Computed values

C6H3F3 in C2/c
functional: PET-MAD-S 1.6+D3(BJ) (machine-learned potential)
cell volume per atom: 11 Å3/atom
observed: volume 11.65 Å³/atom (233 K, diffraction)

IrPtCuAl3 in Pmm2, no. 25
functional: PBEsol
cell volume per atom: 16 Å3/atom

Zr2NbMn2 in Immm, no. 71
functional: BEEF-vdW
cell volume per atom: 17 Å3/atom

Hf3FeCo2 in P-3m1
functional: PET-OMat-S (machine-learned potential)
cell volume per atom: 16 Å3/atom

Na2Hg2CaBi2 in R-3m
functional: SCAN+rVV10
cell volume per atom: 29 Å3/atom

B4Al3Sb4As3 in Imm2, no. 44
functional: PBEsol
cell volume per atom: 20 Å3/atom

Hf2CrIr2CuGa2 in P-4m2, no. 115
functional: MACE-MPA-0 (machine-learned potential)
cell volume per atom: 16 Å3/atom

Mg7Se5Te2 in R3m, no. 160, +1% strain applied along the [11-20] axis
functional: PET-OMat-S (machine-learned potential)
cell volume per atom: 29 Å3/atom

MgCrMn2B4 in Pmmm, no. 47
functional: PBEsol
cell volume per atom: 9 Å3/atom

MgPb4S5 in R-3m, no. 166, -1.5% strain applied along the [11-20] axis
functional: PET-MAD-S 1.6 (machine-learned potential)
cell volume per atom: 25 Å3/atom

SrCa3Ti4O12 in Amm2, no. 38
functional: r2SCAN
cell volume per atom: 11 Å3/atom

Ag3AsO4 (silver arsenate) in R3c, no. 161, +0.5% strain applied along the [11-20] axis
functional: HSE06
cell volume per atom: 15 Å3/atom
observed: unstrained Ag3AsO4 (P-43n): volume 14.31 Å³/atom (diffraction)

CdHg4S2Se3 in Imm2
functional: Stillinger-Weber (force field)
cell volume per atom: 27 Å3/atom

Fe2Zn3Ge in P6_3/mmc, no. 194
functional: SevenNet-l3i5 (machine-learned potential)
cell volume per atom: 14 Å3/atom

RuAgP in F-43m, no. 216
functional: PBEsol
cell volume per atom: 15 Å3/atom

B2 FeRh in Pm-3m
functional: PET-OMat-S (machine-learned potential)
cell volume per atom: 14 Å3/atom
observed: volume 13.41 Å³/atom (diffraction)

WFe2Ni in P4/mmm, no. 123
functional: PBEsol
cell volume per atom: 11 Å3/atom

Y3SiN in Pm-3m, no. 221
functional: r2SCAN
remark: doubtful: two programs disagree under PBEsol
cell volume per atom: 21 Å3/atom

Mg2PbHg4Se7 in R3m, no. 160, 1 GPa
functional: HSE06
cell volume per atom: 29 Å3/atom

LuCu5 in F-43m, no. 216
functional: PET-MAD-S 1.6 (machine-learned potential)
cell volume per atom: 14 Å3/atom

MgS2 in R-3m
functional: r2SCAN
cell volume per atom: 20 Å3/atom

Cd5ZnS5Te in P3m1, no. 156
functional: MACE-MPA-0 (machine-learned potential)
cell volume per atom: 27 Å3/atom

C12H6N2O2S2 in P2_1/c, no. 14, 2 GPa
functional: PET-MAD-S 1.6+D3(BJ) (machine-learned potential)
cell volume per atom: 10 Å3/atom
observed: C12H6N2O2S2 (P21/c) at ambient pressure: volume 11.47 Å³/atom (171 K, diffraction)

Ga3B2N4Sb in Cm, no. 8
functional: PBEsol
cell volume per atom: 14 Å3/atom

CoPt3Ni2Ta3 in Imm2, no. 44
functional: PBEsol
remark: doubtful: the cell isn't fully relaxed
cell volume per atom: 15 Å3/atom

Ni3Si (trinickel silicide) in Pm-3m, no. 221, -1% (110) biaxial strain
functional: MACE-MPA-0 (machine-learned potential)
cell volume per atom: 11 Å3/atom

La8As2Sb2SeS3 in C2/m, no. 12
functional: HISS
cell volume per atom: 29 Å3/atom

TaB12 in Fm-3m
functional: BEEF-vdW
cell volume per atom: 8 Å3/atom

ErCu2As2 in P-3m1, no. 164
functional: r2SCAN
cell volume per atom: 18 Å3/atom

C7H16F3NO3S in P-1, no. 2
functional: PET-OMAD-S+D3(BJ) (machine-learned potential)
cell volume per atom: 9 Å3/atom
observed: volume 10.01 Å³/atom (173 K, diffraction)

ZrB (zirconium monoboride) in Pnma, no. 62
functional: PBEsol
cell volume per atom: 13 Å3/atom

H2ZnF4 in C2/m
functional: r2SCAN+D3(BJ)
cell volume per atom: 9 Å3/atom